Computed values

revTPSS run on orthorhombic CdMn2O4 in Fddd finished: total magnetic moment per atom = 0.00 μB/atom
r²SCAN run on monoclinic ZnCo2Mn2O8 in C2 finished: total magnetic moment per atom = 0.54 μB/atom
r²SCAN run on hexagonal NaFeZn3F9 in P-6c2 finished: total magnetic moment per atom = 0.29 μB/atom
RPBE run on rhombohedral Mn2NiAgSb2 in R3m finished: total magnetic moment per atom = 1.48 μB/atom
WC run on Tb2BiO2 in I4/mmm, +1.5% biaxial strain in the (100) plane finished: total magnetic moment per atom = 2.37 μB/atom
GGA-PBEsol run on VS2, sheet, on the lattice of NbS2 finished: total magnetic moment per atom = 0.28 μB/atom
GGA-PBE run on D019 Fe3Sn in P6_3/mmc, under biaxial strain of +1% in the (0001) plane, other dimensions fixed finished: total magnetic moment per atom = 1.76 μB/atom; vs experimental value: Fe3Sn (P63/mmc): net moment = 1.7 μB/atom (at 2 K, by SQUID magnetometry, on a single crystal)
GGA-PBE run on NiCl2, sheet finished: total magnetic moment per atom = 0.67 μB/atom
LDA run on Cu2MnBr6, sheet, +0.75% biaxial strain in its plane finished: total magnetic moment per atom = 0.33 μB/atom
GGA-PBE run on MnP-type FeAs in Pnma, under an applied pressure of 20 GPa finished: total magnetic moment per atom = 0.00 μB/atom
r²SCAN run on hexagonal Co6IrNi in P-6m2 finished: total magnetic moment per atom = 1.52 μB/atom
revPBE run on FeTi2CSn in P4/mmm (remark: not the ground state) finished: total magnetic moment per atom = 0.40 μB/atom
GGA-PBEsol run on tetragonal Pb2TiTaO6 in P4/mmm, under uniaxial strain of +1.6% in the [110] direction (remark: doubtful) finished: total magnetic moment per atom = 0.00 μB/atom
GGA-PBE run on tetragonal Rh2Ni7Cu19 in P4mm finished: total magnetic moment per atom = 0.09 μB/atom
r2SCAN+rVV10 run on trigonal VSSe in P3m1 finished: total magnetic moment per atom = 0.30 μB/atom
LDA+U run on MnO2 in Fd-3m finished: total magnetic moment per atom = 1.00 μB/atom
GGA-PBEsol run on CdNi2O4 in Fd-3m, -1.5% biaxial strain in the (110) plane finished: total magnetic moment per atom = 0.28 μB/atom
PBE+U run on olivine-type CaCoSiO4 finished: total magnetic moment per atom = 0.43 μB/atom
GGA-PBE run on rhombohedral Co3AuSb8 in R-3 finished: total magnetic moment per atom = 0.00 μB/atom
r²SCAN run on hexagonal ZrVS4 in P-6m2, under biaxial strain of +1% in the (0001) plane, other dimensions fixed finished: total magnetic moment per atom = 0.17 μB/atom
rev-vdW-DF2 run on CrPCl in P-6m2, at 4 GPa finished: total magnetic moment per atom = 0.77 μB/atom
HSE06 run on thiospinel Sc2MnS4 finished: total magnetic moment per atom = 0.71 μB/atom
TPSS run on monoclinic TiVO4 in P2_1/c, biaxial ε∥ = -0.5%, (001) plane finished: total magnetic moment per atom = 0.17 μB/atom
GGA-PBE run on Sr2RuNbO6 in I4/m finished: total magnetic moment per atom = 0.09 μB/atom